Task: estimate the Boltzmann equation in r2SCAN+rVV10 result for ordered CuInTe$_{1.5}$S$_{0.5}$ (C2, no. 5).
Answer: fraction of the phonon thermal conductivity carried by interband tunneling at 300 K (r2SCAN BTE) 1.27 %, r2SCAN Boltzmann-transport lattice thermal conductivity anisotropy (highest/lowest direction) at 300 K 1.08, lattice contribution to the thermal conductivity along the least conducting axis at 300 K, calculated by solving the BTE with the r²SCAN functional 5.40 W m-1 K-1, mean fractional phonon linewidth at T = 300 K from r²SCAN Boltzmann transport calculations 1.62 % and mean κ$_{lat}$ at T = 300 K obtained by solving the phonon Boltzmann equation with r2SCAN force constants 5.61 W m-1 K-1

Q: What does Boltzmann equation in r2SCAN give for Rb$_3$Ta(O$_2$)$_4$ (rubidium tetraperoxotantalate) (I$\bar{4}$2m, no. 121)?
A: The fraction of the phonon thermal conductivity carried by interband tunneling at 300 K (r2SCAN BTE) is 30.76 %, the r2SCAN Boltzmann-transport lattice thermal conductivity anisotropy (highest/lowest direction) at 300 K is 1.11, the lattice contribution to the thermal conductivity along the least conducting axis at 300 K, calculated by solving the BTE with the r²SCAN functional is 0.72 W m-1 K-1, the mean fractional phonon linewidth at T = 300 K from r²SCAN Boltzmann transport calculations is 7.30 %, the mean κ$_{lat}$ at T = 300 K obtained by solving the phonon Boltzmann equation with r2SCAN force constants is 0.77 W m-1 K-1 and the direction-averaged κ$_L$ (r2SCAN, 300 K, 20 nm grains) is 0.607 W m-1 K-1.

Task: estimate the Boltzmann equation in r2SCAN+rVV10 result for chalcopyrite LiInTe2 (I-42d).
Answer: fraction of the phonon thermal conductivity carried by interband tunneling at 300 K (r2SCAN BTE) 1.54 %, r2SCAN Boltzmann-transport lattice thermal conductivity anisotropy (highest/lowest direction) at 300 K 1.33, lattice contribution to the thermal conductivity along the least conducting axis at 300 K, calculated by solving the BTE with the r²SCAN functional 3.99 W m-1 K-1, mean fractional phonon linewidth at T = 300 K from r²SCAN Boltzmann transport calculations 1.32 % and mean κ$_{lat}$ at T = 300 K obtained by solving the phonon Boltzmann equation with r2SCAN force constants 4.43 W m-1 K-1

Q: What does Boltzmann equation in r2SCAN+rVV10 give for MgBeSn$_2$P$_4$ (I$\bar{4}$, no. 82)?
A: The fraction of the phonon thermal conductivity carried by interband tunneling at 300 K (r2SCAN BTE) is 0.00 %, the r2SCAN Boltzmann-transport lattice thermal conductivity anisotropy (highest/lowest direction) at 300 K is 1.05, the lattice contribution to the thermal conductivity along the least conducting axis at 300 K, calculated by solving the BTE with the r²SCAN functional is 19.65 W m-1 K-1, the mean fractional phonon linewidth at T = 300 K from r²SCAN Boltzmann transport calculations is 0.50 % and the mean κ$_{lat}$ at T = 300 K obtained by solving the phonon Boltzmann equation with r2SCAN force constants is 20.31 W m-1 K-1.

Task: estimate the Boltzmann equation in r2SCAN result for CdGe$_2$O$_5$ (P$\bar{1}$, no. 2).
Answer: fraction of the phonon thermal conductivity carried by interband tunneling at 300 K (r2SCAN BTE) 12.16 %, r2SCAN anisotropy ratio (max/min) of the lattice thermal conductivity κ$_L$ at 300 K 1.5, minimum over directions of the r2SCAN lattice thermal conductivity (LTC) at 300 K 3.24 W m-1 K-1, mode-averaged phonon linewidth normalized by frequency at 300 K with the r2SCAN meta-GGA 2.4 % and mean κ$_{lat}$ at T = 300 K obtained by solving the phonon Boltzmann equation with r2SCAN force constants 3.97 W m-1 K-1

Q: What does Boltzmann equation in r2SCAN give for chalcopyrite silver selenogallate?
A: The fraction of the phonon thermal conductivity carried by interband tunneling at 300 K (r2SCAN BTE) is 15.40 %, the r2SCAN Boltzmann-transport lattice thermal conductivity anisotropy (highest/lowest direction) at 300 K is 1.14, the lattice contribution to the thermal conductivity along the least conducting axis at 300 K, calculated by solving the BTE with the r²SCAN functional is 0.73 W m-1 K-1, the mean fractional phonon linewidth at T = 300 K from r²SCAN Boltzmann transport calculations is 5.09 % and the Tr(κ$_L$)/3 (r2SCAN, T = 300 K) is 0.802 W m-1 K-1.
When it is measured, the thermal conductivity is 1 W/(m K) (295 K).

Task: estimate the Boltzmann equation in r2SCAN result for Gd$_3$InO$_6$ (R$\bar{3}$, no. 148).
Answer: fraction of the phonon thermal conductivity carried by interband tunneling at 300 K (r2SCAN BTE) 4.00 % and mean fractional phonon linewidth at T = 300 K from r²SCAN Boltzmann transport calculations 1.70 %

Q: What does Boltzmann equation in r2SCAN+rVV10 give for zinc-blende cadmium(II) telluride?
A: The fraction of the phonon thermal conductivity carried by interband tunneling at 300 K (r2SCAN BTE) is 1.59 %, the r2SCAN Boltzmann-transport lattice thermal conductivity anisotropy (highest/lowest direction) at 300 K is 1.00, the lattice contribution to the thermal conductivity along the least conducting axis at 300 K, calculated by solving the BTE with the r²SCAN functional is 5.60 W m-1 K-1, the mean fractional phonon linewidth at T = 300 K from r²SCAN Boltzmann transport calculations is 2.70 % and the r²SCAN+rVV10 κ$_l$,avg at T = 300 K is 5.6 W m-1 K-1.
In experiments on it, the thermal conductivity is 0.06 W/(cm K) (298 K, approximate value).

Task: estimate the Boltzmann equation in r2SCAN result for HfO2 (P42/nmc).
Answer: fraction of the phonon thermal conductivity carried by interband tunneling at 300 K (r2SCAN BTE) 12.02 %, r2SCAN Boltzmann-transport lattice thermal conductivity anisotropy (highest/lowest direction) at 300 K 1.20, minimum over directions of the r2SCAN lattice thermal conductivity (LTC) at 300 K 3.47 W m-1 K-1, mean fractional phonon linewidth at T = 300 K from r²SCAN Boltzmann transport calculations 7.24 % and mean κ$_{lat}$ at T = 300 K obtained by solving the phonon Boltzmann equation with r2SCAN force constants 3.92 W m-1 K-1
When HfO2 (phase not stated) is measured, the thermal conductivity is 1.14 W/(m K) (298 to 698 K).

Q: What does Boltzmann equation in r2SCAN+rVV10 give for Sb$_2$S$_3$ (diantimony trisulfide) (Pnma, no. 62)?
A: The fraction of the phonon thermal conductivity carried by interband tunneling at 300 K (r2SCAN BTE) is 20.00 %, the r2SCAN Boltzmann-transport lattice thermal conductivity anisotropy (highest/lowest direction) at 300 K is 4.63, the lattice contribution to the thermal conductivity along the least conducting axis at 300 K, calculated by solving the BTE with the r²SCAN functional is 0.57 W m-1 K-1, the mean fractional phonon linewidth at T = 300 K from r²SCAN Boltzmann transport calculations is 6.00 % and the mean κ$_{lat}$ at T = 300 K obtained by solving the phonon Boltzmann equation with r2SCAN force constants is 1.37 W m-1 K-1.
In the lab, Sb2S3 (Pnma) shows a thermal conductivity of 1.3 W/(m K) (300 K).

Task: estimate the Boltzmann equation in r2SCAN result for CuZn2AlTe4 (I-42m).
Answer: fraction of the phonon thermal conductivity carried by interband tunneling at 300 K (r2SCAN BTE) 0.90 %, r2SCAN Boltzmann-transport lattice thermal conductivity anisotropy (highest/lowest direction) at 300 K 1.01, lattice contribution to the thermal conductivity along the least conducting axis at 300 K, calculated by solving the BTE with the r²SCAN functional 11.20 W m-1 K-1, mean fractional phonon linewidth at T = 300 K from r²SCAN Boltzmann transport calculations 1.03 %, mean κ$_{lat}$ at T = 300 K obtained by solving the phonon Boltzmann equation with r2SCAN force constants 11.28 W m-1 K-1 and direction-averaged κ$_L$ (r2SCAN, 300 K, 20 nm grains) 2.16 W m-1 K-1

Task: estimate the Boltzmann equation in r2SCAN result for CuZn$_2$GaTe$_4$ (I$\bar{4}$2m, no. 121).
Answer: fraction of the phonon thermal conductivity carried by interband tunneling at 300 K (r2SCAN BTE) 1.07 %, r2SCAN Boltzmann-transport lattice thermal conductivity anisotropy (highest/lowest direction) at 300 K 1.01, lattice contribution to the thermal conductivity along the least conducting axis at 300 K, calculated by solving the BTE with the r²SCAN functional 12.13 W m-1 K-1, mean fractional phonon linewidth at T = 300 K from r²SCAN Boltzmann transport calculations 1.00 % and Tr(κ$_L$)/3 (r2SCAN, T = 300 K) 12.2 W m-1 K-1